DFT results

Within DFT-PBE, HfZrNb3CN4 in Imm2 (-2% biaxial strain in the (001) plane) is found to have a theoretical band-gap energy of 0.00 eV.

In the lab, BaZr0.5Ti0.5O3 (alloy, Pm-3m) shows a band gap of 3.3 eV (diffuse reflectance). Within DFT-PBE, ordered BaZr0.5Ti0.5O3 in P4/mmm, no. 123 is found to have a theoretical band-gap energy of 1.85 eV.

Within DFT-PBEsol, MoGeSi in Cmcm (+1.12% shear strain between [100] and [010]) is found to have a theoretical band-gap energy of 0.00 eV.

Within HSE06@PBE, Li9P2N in R-3m, no. 166 ((10-10) biaxial strain, ε = +3%) is found to have a theoretical band-gap energy of 1.72 eV.